- rhombohedral Pb3Sn2S2Se3 (space group R-3m, rhombohedral): PET-MAD-S 1.6 (machine-learned potential) bulk modulus B 51 GPa
- L12 TaCo3: PET-OMat-S (machine-learned potential) bulk modulus B 225 GPa
- Pd4Ni4Ge3Si5 (space group Pm): MACE-MPA-0 (machine-learned potential) bulk modulus B 138 GPa
- hexagonal chromium disilicide (space group P6422, hexagonal): PBEsol bulk modulus B 211 GPa; vs expt.: bulk modulus 172 GPa (single crystal)
- tetragonal Ga4Al2P3As3 (space group P-4m2, tetragonal): SevenNet-0 (machine-learned potential) bulk modulus B 72 GPa
- tetragonal In2YAlN4 (space group I-4, tetragonal): MACE-MPA-0 (machine-learned potential) bulk modulus B 125 GPa
- L12 ThRh3: r²SCAN bulk modulus B 183 GPa
- hexagonal Cu2InGaO5 (space group P63/mmc, hexagonal): SevenNet-l3i5 (machine-learned potential) bulk modulus B 141 GPa